DFT results

With HSE, we obtain for hexagonal TiSiC2 [No. 186] a calculated width of the largest electronic gap close to EF of 1.675 eV and a calculated HOMO-LUMO energy gap ΔEHL of 1.675 eV. With HSE, we obtain for neutral V(Te) (site 1 of 6) in a sheet of Bi3SbTe6 (simulation box of 20 atoms) a calculated width of the largest electronic gap close to EF of 0.830 eV and a calculated HOMO-LUMO energy gap ΔEHL of 0.830 eV. With DFT-LDA, we obtain for neutral V(S) in Janus SnSSe (simulation box of 27 atoms) a calculated width of the largest electronic gap close to EF of 0.221 eV and a calculated HOMO-LUMO energy gap ΔEHL of 0.221 eV. Measurements on SnSSe (alloy, P-3m1) find a band gap of 1.59 eV (nanostructure, diffuse reflectance). With HSE, we obtain for trigonal GaAl5P3As3 [No. 156] a calculated width of the largest electronic gap close to EF of 1.880 eV and a calculated HOMO-LUMO energy gap ΔEHL of 1.880 eV. Calculations on O(N) (4-fold site) in orthorhombic LiGe2N3 [No. 36] (1 out of 18) with r²SCAN yield a calculated width of the largest electronic gap close to EF of 3.027 eV and a calculated HOMO-LUMO energy gap ΔEHL of 0.000 eV. In experiments on undoped LiGe2N3 (Cmc21), the band gap is 3.9 eV (powder, diffuse reflectance). Calculations on neutral V(Mo) (next to 6 Se) in hexagonal MoSSe [No. 187] (simulation box of 24 atoms) with HSE (remark: doubtful: the step to a band edge, which was taken from another method's bands, may not hold here) yield a calculated width of the largest electronic gap close to EF of 0.251 eV and a calculated HOMO-LUMO energy gap ΔEHL of 0.251 eV. In experiments on MoSSe (P3m1), the optical gap is 1.68 eV (film, 1 layer, photoluminescence). Calculations on S substituting for Sb in InAl3Sb2As2 [C2] (1 in 8) with GGA-PBEsol yield a calculated width of the largest electronic gap close to EF of 0.589 eV and a calculated HOMO-LUMO energy gap ΔEHL of 0.000 eV. With DFT-LDA, we obtain for hexagonal MgZn2O3 [No. 186] a calculated width of the largest electronic gap close to EF of 1.261 eV and a calculated HOMO-LUMO energy gap ΔEHL of 1.261 eV. Experimentally, MgZn2O3 (alloy, P63mc) has a band gap of 3.99 eV (film, optical transmission). Calculations on Br substituting for Se in MgZnSe2 [R-3m] (1 in 26) with optB88-vdW yield a calculated width of the largest electronic gap close to EF of 0.332 eV and a calculated HOMO-LUMO energy gap ΔEHL of 0.000 eV. Calculations on neutral Se(Bi) in tetragonal Bi2O2Se [No. 139] (simulation box of 25 atoms) with GGA-PBEsol yield a calculated width of the largest electronic gap close to EF of 0.318 eV and a calculated HOMO-LUMO energy gap ΔEHL of 0.000 eV. With DFT-LDA, we obtain for neutral V(O) (site 2 of 3) in theta-Al2O3 (simulation box of 30 atoms) a calculated width of the largest electronic gap close to EF of 3.582 eV and a calculated HOMO-LUMO energy gap ΔEHL of 3.582 eV. Experimentally, undoped Al2O3 (θ, C2/m) has a band gap of 7.4 eV. Calculations on Ge(Si) in β-Si3N4 (1 out of 12) with PBE0@PBE yield a calculated width of the largest electronic gap close to EF of 6.207 eV and a calculated HOMO-LUMO energy gap ΔEHL of 6.207 eV. Experiment gives undoped Si3N4 (amorphous) a band gap of 5.0 eV (298 K). Calculations on cubic GeSn5N8 [No. 216] with GGA-PBEsol yield a calculated width of the largest electronic gap close to EF of 0.389 eV and a calculated HOMO-LUMO energy gap ΔEHL of 0.389 eV. With LAK, we obtain for MgZnO2 [P-4m2] (under +2% of biaxial strain in the (001) plane) a calculated width of the largest electronic gap close to EF of 2.607 eV and a calculated HOMO-LUMO energy gap ΔEHL of 2.607 eV. Experiment gives MgZnO2 (alloy, P63mc) a band gap of 4.5 eV (film). With HSE06@PBE, we obtain for W(Mo) in rhombohedral Li2HfMoO6 [No. 146] (1 out of 4) a calculated width of the largest electronic gap close to EF of 4.391 eV and a calculated HOMO-LUMO energy gap ΔEHL of 4.391 eV. With PBE0, we obtain for hexagonal WMoS2Se2 [No. 187] (remark: doubtful: the step to a band edge, which was taken from another method's bands, may not hold here) a calculated width of the largest electronic gap close to EF of 1.800 eV and a calculated HOMO-LUMO energy gap ΔEHL of 1.800 eV. In the lab, WMoS2Se2 (alloy, P63/mmc) shows an optical gap of 1.74 eV (nanostructure, UV-Vis absorbance). With DFT-LDA, we obtain for rhombohedral InAlPAs [No. 160] a calculated width of the largest electronic gap close to EF of 0.801 eV and a calculated HOMO-LUMO energy gap ΔEHL of 0.801 eV. Calculations on cubic CsK3Br4 [No. 229] with HSEsol yield a calculated width of the largest electronic gap close to EF of 4.859 eV and a calculated HOMO-LUMO energy gap ΔEHL of 4.859 eV. With HSE, we obtain for a neutral Sr vacancy in Sr6GaN5 [P63/mcm] (24-atom cell) (remark: doubtful) a calculated width of the largest electronic gap close to EF of 0.817 eV. With GGA-PBE, we obtain for triclinic Pb6SeTe5 [No. 2] a calculated width of the largest electronic gap close to EF of 0.735 eV and a calculated HOMO-LUMO energy gap ΔEHL of 0.735 eV. Calculations on alpha-CsCl [No. 221] with GGA-PBE yield a calculated width of the largest electronic gap close to EF of 5.191 eV and a calculated HOMO-LUMO energy gap ΔEHL of 5.191 eV. As measured, it has a band gap of 8.3 eV. Calculations on neutral V(O) (site 2 of 6) in trigonal MgCd2Zn3O6 [No. 156] (simulation box of 36 atoms) with HSEsol yield a calculated width of the largest electronic gap close to EF of 1.607 eV and a calculated HOMO-LUMO energy gap ΔEHL of 1.607 eV. With HSE06@PBE, we obtain for monoclinic InAl2PAs2 [No. 8] a calculated width of the largest electronic gap close to EF of 2.139 eV and a calculated HOMO-LUMO energy gap ΔEHL of 2.139 eV. Calculations on tetragonal InAlN2 [No. 122] with r²SCAN yield a calculated width of the largest electronic gap close to EF of 1.806 eV and a calculated HOMO-LUMO energy gap ΔEHL of 1.806 eV. When Al0.5In0.5N (alloy, wurtzite, P63mc) is measured, the optical gap is 2.56 eV (film, sputtered on sapphire, degenerate n-type 10^20-10^21 cm-3, Burstein-Moss shifted).